Crystal & Space group & Case & Functional & Remark & E_form [eV per atom] & measured \\
\hline
monoclinic HfZrO4 & P2/c & - & r2SCAN+D3(BJ)-ATM & - & -3.75 & - \\
W2Se3Te & P-3m1 & - & vdW-DF-C09 & doubtful: it includes the strain energy of another functional's geometry & -0.35 & - \\
tetragonal Ag4Rh & I4/m & - & DFT (r2SCAN) & doubtful: it includes the strain energy of another functional's geometry & 0.15 & - \\
LiTaO3 & Amm2 & - & DFT (PBE) & - & -2.64 & LiTaO3 (hexagonal, R3c): formation enthalpy -1419.2 kJ/mol (298 K) \\
rhombohedral AlInSc3N5 & R3m & - & PET-OMat-S (machine-learned potential) & - & -1.31 & - \\
orthorhombic AlInMgO4 & Imma & - & BLYP & - & -2.48 & - \\
Zn3CS & P3m1 & - & MACE-MPA-0 (machine-learned potential) & - & 0.28 & - \\
huntite-type Fe3YB4O12 & R32 & - & PBE+U & - & -2.59 & - \\
monoclinic NiCoNa2O4 & Pc & - & PBE+U & - & -1.39 & - \\
monoclinic Mn3Cr3As2 & C2 & - & DFT (PBE) & - & -0.01 & - \\
monoclinic InCoNb2S2 & Pm & - & DFT (PBEsol) & - & -0.57 & - \\
rhombohedral AlAuCdSe4 & R3m & - & MACE-MPA-0 (machine-learned potential) & - & -0.35 & - \\
antiperovskite MgCNi3 & - & - & DFT (PBE) & - & -0.17 & - \\
ZrTiO4 & P21/m & - & DFT (PBEsol) & - & -3.29 & ZrTiO4 (orthorhombic alpha-PbO2 type, disordered, Pbcn): formation enthalpy -2015 kJ/mol (powder, 298 K, oxide-melt solution calorimetry with tabulated oxide enthalpies) \\
InGa2AlO6 & R3 & - & PW91 & doubtful: it includes the strain energy of another functional's geometry & -2.02 & - \\
Mg6ZnO7 & R-3m & - & DFT (PBEsol) & - & -2.62 & - \\
orthorhombic Sn3SiO8 & Pmmm & Pmmm ordering, 0% unlike pairs & DFT (PBE) & - & -1.74 & - \\
Al6N5Sb & Cm & - & DFT-LDA & doubtful: it includes the strain energy of another functional's geometry & -1.14 & - \\
orthorhombic Zn3CdSe4 & Amm2 & - & MACE-MPA-0 (machine-learned potential) & - & -0.69 & - \\
CuOsCa2O6 & Fm-3m & - & rVV10 & - & -1.81 & - \\
Hf4C3N & Pm-3m & - & DFT (PBE) & doubtful: it includes the strain energy of another functional's geometry & -1.25 & - \\
tetragonal HgGa2S4 (mercury gallium sulfide) & P-42m & - & DFT (r2SCAN) & - & -0.68 & - \\
cubic Zr3Y & Pm-3m & - & DFT (PBE) & - & 0.13 & - \\
Ca3PI3 & Pm-3m & - & PBEsol+D3(BJ) & doubtful: it includes the strain energy of another functional's geometry & -1.69 & - \\